According to HSE06, a (100) slab of tetragonal AlAu4 (I4/m) (10.8 Å film) (remark: doubtful: it includes the strain energy of another functional's geometry) has a surface energy of 1.0 J/m2.
According to r2SCAN, the Ge_Si defect (5-fold site) in orthorhombic Au4Si3Sr2Zn (C222) (1 in 9) has a lattice constant a of 6.252 Å, a lattice constant b of 6.284 Å, a lattice constant c of 10.30 Å, a mean distance from the doped site to its 5 nearest neighbours of 2.681 Å and a change in volume per atom of 0.697 %.
At the PBEsol level, BaZnO2 (Pnma) shows a volume of 16 Å³/atom. As measured, BaZnO2 (P3121) has a volume of 16.84 Å³/atom (diffraction).
At the HSE06 level, a (100) slab of tetragonal AgKSe (P4/nmm) (8.9 Å film) shows a mean distance to the nearest neighbour of 2.859 Å, a distance between the film's outermost nuclei of 6.951 Å and a shortest distance between two atoms of 2.613 Å.
At the r2SCAN+rVV10 level, a (100) slab of tetragonal Co2CuTi2 (P4/mbm) (13.3 Å film) shows a calculated band gap of 0.0 eV.
According to PBEsol, tetragonal Mo3Ta2 (P4/mmm) has a volume of 16 Å³/atom.
According to LDA, monoclinic MgS4Y8 (C2/m) has a density of states within about 0.4 eV of the Fermi level of 0.792 states/eV per atom.
At the r2SCAN+SOC level, Ti4GaN2 (Cmcm) (remark: doubtful: it includes the strain energy of another functional's geometry) shows a formation energy of -1.4 eV/atom.
At the HSE06 level, tetragonal Ca2F2Te (I4/mmm) shows a calculated widest gap near the Fermi level of 2.257 eV and a calculated gap between filled and empty levels of 2.257 eV.
At the PBEsol level, a film, in (100) orientation, of Au2BaInSn (about 9 Å thick) shows a work function of 3.8 eV.
According to HSE06, W substituting for Zr in ZrS (P4/nmm) (5% W) has a density of states within about 0.4 eV of the Fermi level of 0.408 states/eV per atom.
According to PET-OMat-S+D3(BJ) (machine-learned potential), the neutral V_Cd defect (site 1 of 2) in monoclinic Cd2MgO8Zn5 (Pm) (32-atom cell, from the pure elements) has a formation energy of 4.5 eV.
According to HSE06, monoclinic As4SSc6Te (C2/m) has a longitudinal speed of sound in a polycrystal of 5.929 km/s, a transverse speed of sound in a polycrystal of 3.547 km/s and an elastic Debye temperature of 425.9 K.
At the r2SCAN level, the neutral In_Ba defect (site 1 of 3) in monoclinic Ba4In2O (P21/m) (28-atom cell) shows a mean outward shift of the defect site's first shell of neighbours of -0.069 Å and a largest shift of a host atom of 0.611 Å.
At the r2SCAN level, a (100) slab of tetragonal CuInNi2 (I-4m2) (3.7 Å film) shows a mean distance to the nearest neighbour of 2.409 Å, a distance between the film's outermost nuclei of 3.388 Å and a shortest distance between two atoms of 2.284 Å.
At the PET-OMAD-S (machine-learned potential) level, tetragonal Ag2CuInSe4 (I-42m) shows a bulk modulus of 52 GPa.